Computed values

According to r2SCAN, MgYIn2O (P4/mmm) has a theoretical density of 5.437 g/cm^3, a ⟨dNN⟩ of 2.554 Å, an average distance between Y and its 2 nearest neighbours of 2.244 Å and an average distance between In and its 2 nearest neighbours of 2.471 Å. According to r2SCAN, SrPt2SiAl (I-4m2, #119) (same cell size and shape as SrPt2GaAl) has a ⟨dNN⟩ of 2.653 Å and an average distance from the Si site to its 4 nearest neighbors of 2.481 Å. According to MACE-MPA-0 (machine-learned potential), HgZn3STe3 (R3m) (remark: without LO-TO splitting) has a top zone-centre optical mode of 274 cm^-1. According to mBJ, rutile GeO2 (P42/mnm, #136) (-1.5% biaxial strain parallel to (110)) has a calculated energy band gap of 4.13 eV. Experimentally, unstrained GeO2 (rutile, P42/mnm) has a band gap of 4.68 eV (10 K, optical absorption). At the HISS level, Sn3GeSi2 (Imm2, #44) (remark: doubtful) shows a calculated minimum direct band gap of 0.406 eV. At the PET-MAD-S 1.6 (machine-learned potential) level, A15 V3Au (Pm-3n, #223) (+1.6% biaxial strain parallel to (110)) shows a V/N of 14.4 A^3/atom. In the lab, unstrained V3Au (Pm-3m) shows a volume of 15.57 Å³/atom (diffraction). According to rev-vdW-DF2, CdZn5STe3Se2 (Cm, #8) has an enthalpy of mixing ΔH_mix from the Cm end members CdZn5SSe5 and CdZn5STe5 of 12.72 meV per atom. At the PBEsol level, Ir6Zn3ZrAl2 (Immm) (-1.5% biaxial strain in the (100) plane) shows a V/N of 13.8 A^3/atom. According to r2SCAN, SrSeO4 (I41/amd, #141) has a calculated energy band gap of 4.56 eV. According to BLYP, RhNiCu2 (Pmm2, #25) has a density of states N(E) averaged over approximately EF ± 0.2 eV of 1.091 states/eV per atom, an average Fermi velocity of 2.422 10⁵ m/s, a near-EF spin polarization of -42.32 % and a largest local magnetic moment (spin contribution) of 0.623 μB. At the SevenNet-l3i5 (machine-learned potential) level, Ti6W3NiPd2 (Immm, #71) shows a polycrystalline shear modulus in the Voigt-Reuss-Hill approximation of 41.89 GPa, a VRH Young's modulus of 116.9 GPa, a highest zone-center phonon frequency of the computed cell of 241.6 cm^-1, an enthalpy of mixing ΔH_mix from the Fm-3m end members Ti2WNi and Ti2WPd of -3.249 meV per atom, an isotropic Poisson ratio (VRH) of 0.395 and a polycrystalline P-wave velocity of 4.922 km s⁻¹. At the PET-OMAD-S (machine-learned potential) level, InAlGaP3 (Cc, #9) shows a polycrystalline P-wave velocity of 5.671 km s⁻¹, a vt (polycrystal) of 3.096 km s⁻¹ and a Debye temperature derived from elastic moduli of 367.7 K. At the HSE06 level, Ni2SiO4 (Fd-3m, #227) (+0.8% biaxial strain parallel to (110)) shows a calculated energy band gap of 4.60 eV. According to HSE06, B4AlSb3As2 (Imm2, #44) (+2.25% [001] uniaxial strain) has a V/N of 18.1 A^3/atom. At the PBEsol+D3(BJ) level, ordered Ga2Si0.5Ge0.5Se (I-4, #82) shows a hole effective mass (harmonic mean over directions) of 0.132 m₀ and an enthalpy of mixing ΔH_mix from the I-42d end members Ga2SiSe and Ga2GeSe of 0.238 meV per atom. According to PET-OMAD-S (machine-learned potential), VIrAl2 (P4/mmm, #123) has a C44 of 102.7 GPa, an isotropic Poisson ratio (VRH) of 0.413, a polycrystalline P-wave velocity of 4.959 km s⁻¹, a vt (polycrystal) of 1.911 km s⁻¹ and a Debye temperature derived from elastic moduli of 268.5 K. According to r2SCAN, MoSi2-type Cr2Al (-1.6% biaxial strain parallel to (110)) has a density of states N(E) averaged over approximately EF ± 0.2 eV of 0.772 states/eV per atom, an average Fermi velocity of 3.006 10⁵ m/s, an energy relative to the unstrained structure of 8.214 meV per atom and an average in-plane stress (tensile positive) of -6.753 GPa. According to PBEsol, SrPbCl4 (P4/mmm, #123) has a formation enthalpy of -1.89 eV/atom. At the r2SCAN level, Zn3CoN (P4/mmm, #123) (-2% [001] uniaxial strain) shows a calculated energy band gap of 0.00 eV. According to AM05, Ag2TeF6 (P-31m) has a V/N of 16.3 A^3/atom. According to rVV10, TiGeS2Se2 (P-3m1, #164) has a V/N of 21.7 A^3/atom. At the HISS+SOC level, V2Re (P-3m1, #164) shows a density of states N(E) averaged over approximately EF ± 0.2 eV of 0.512 states/eV per atom and an average Fermi velocity of 5.087 10⁵ m/s. At the r2SCAN+rVV10 level, Be3CdSeTe3 (R3m, #160) shows a formation enthalpy of -0.47 eV/atom. According to r2SCAN, CuGaAl (I4mm) has a density of states N(E) averaged over approximately EF ± 0.2 eV of 0.316 states/eV per atom, an average Fermi velocity of 12.53 10⁵ m/s, a direction-averaged Drude plasma frequency of 10.49 eV, a bare in-plane plasma frequency ωp,ab of 10.59 eV, a ħω_p,c of 10.30 eV and an orientation-averaged ρλ product of 6.248 10⁻¹⁶ Ω m². At the BEEF-vdW level, inverse Heusler Fe2CoSi (F-43m) shows a V/N of 11.0 A^3/atom. At the PBEsol level, CoNiTe2O2 (P4mm, #99) (-2.4% biaxial strain parallel to (001)) shows a net magnetic moment μ of 0.14 μB per atom. At the PBEsol level, Ba2SrO3 (P-3m1) shows a direction-averaged n(0) of 2.045 and a signed birefringence (nε − nω) of -0.001. At the LDA level, Ag2CoAl3 (P4/mmm, #123) shows a formation enthalpy of -0.28 eV/atom. According to r2SCAN, BaRhSi3 (I4mm, #107) has a ρλ product along [001] of 19.00 10⁻¹⁶ Ω m². According to r2SCAN, In4GaAsSb4 (Imm2) (+1.2% biaxial strain in the (001) plane) has a calculated energy band gap of 0.00 eV. According to r2SCAN, Au2MgSiS4 (Pmn21, #31) has a formation enthalpy of -0.65 eV/atom. According to HSE06, MnCo2AgN (P4/mmm) has a V/N of 12.2 A^3/atom.